Within PBEsol, monoclinic Sr5MgSe6 (C2/m, monoclinic) is found to have a hole mass (harmonic mean over directions) of 0.393 m_e, a shear modulus (Hill average) of 28.80 GPa, a Young's modulus (Hill average) of 71.77 GPa, a highest zone-centre vibration of the computed cell of 187.0 cm⁻¹, a Poisson's ratio (Hill average) of 0.246 and a longitudinal speed of sound in a polycrystal of 4.314 km/s.
Within HSE06, orthorhombic LaTaSe4 (Cmc21, orthorhombic) is found to have a calculated smallest direct gap of 0.578 eV.
Tl2GeSeTe (P21/m) was studied in PBEsol (remark: doubtful), where its static permittivity equals 44.3.
Cd6S5Se (Pmm2) was studied in r²SCAN+D4 (remark: doubtful: it includes the strain energy of another functional's geometry), where its energy of formation equals -0.81 eV/atom.
Within HSEsol, tetragonal CsRb3Te2 (P-4m2, tetragonal) is found to have an elastic constant C13 of 8.73 GPa, an elastic constant C33 of 20.70 GPa, an elastic constant C44 of 4.88 GPa, a Poisson's ratio (Hill average) of 0.316, a longitudinal speed of sound in a polycrystal of 2.403 km/s and a transverse speed of sound in a polycrystal of 1.246 km/s.
Mg3Hf2TiIr3Al3 (Imm2) (-0.75% biaxial strain in the (001) plane) was studied in PBEsol (remark: without LO-TO splitting), where its top optical phonon equals 388 cm-1.
Within r²SCAN+D3(BJ), rhombohedral Sb4S3SeTe2 (R3m, rhombohedral) (strained +1.8% in shear between [11-20] and [1-100]) is found to have a mean distance to the nearest neighbour of 2.798 Å, a shortest distance from Sb to its first shell of neighbours of 2.638 Å and a longest distance from Sb to its first shell of neighbours of 3.143 Å.
Within PBEsol, tetragonal Cs2MgPbTe4 (I-42m, tetragonal) is found to have a lowest optical phonon at the zone centre (negative if imaginary) of 33.28 cm⁻¹.
trigonal Ta2CB (P-3m1, trigonal) was studied in HSE06, where its energy of formation equals -0.25 eV/atom.
Within HSE06, tetragonal BaAg2O2 (I41/amd, tetragonal) is found to have a calculated band gap of 3.09 eV.
Within r²SCAN+rVV10, monoclinic Hf2ZrTi3N6 (C2/m, monoclinic) is found to have a density of states within about 0.4 eV of the Fermi level of 0.381 states/eV per atom.
In experiments on unstrained GaSb (F-43m), the thermal conductivity is 36 W/(m K) (300 K, handbook value). In experiments on unstrained GaSb (cubic, F-43m), the thermal conductivity is 0.33 W/(cm K) (300 K). In experiments on unstrained GaSb (zincblende, F-43m), the thermal conductivity is 33 W/(m K) (298 K). zinc-blende GaSb (F-43m) (+1.6% biaxial strain in the (111) plane) was studied in PBEsol, where its lowest optical phonon at the zone centre (negative if imaginary) equals 211.7 cm⁻¹, its mean lattice thermal conductivity at 300 K equals 28.46 W/(m K), its lattice thermal conductivity across the c axis at 300 K equals 27.84 W/(m K), its lattice thermal conductivity along the c axis at 300 K equals 29.70 W/(m K) and its mean lattice thermal conductivity at 300 K with a single isotope of each element equals 29.13 W/(m K).
orthorhombic Be2Cd2SeTe3 (Amm2, orthorhombic) was studied in r2SCAN, where its lowest optical phonon at the zone centre (negative if imaginary) equals 37.59 cm⁻¹, its mean lattice thermal conductivity at 300 K equals 6.308 W/(m K) and its mean lattice thermal conductivity at 300 K with a single isotope of each element equals 6.508 W/(m K).
orthorhombic CaGaAlSe4 (Cmcm, orthorhombic) was studied in DD-r²SCANH, where its calculated band gap equals 2.53 eV.
Within PBEsol, orthorhombic Rb2TaNbO6 (Imm2, orthorhombic) is found to have an elastic Debye temperature of 406.8 K.
Within optB88-vdW, orthorhombic WSi2 (Fddd, orthorhombic) is found to have a density of states within about 0.4 eV of the Fermi level of 0.344 states/eV per atom.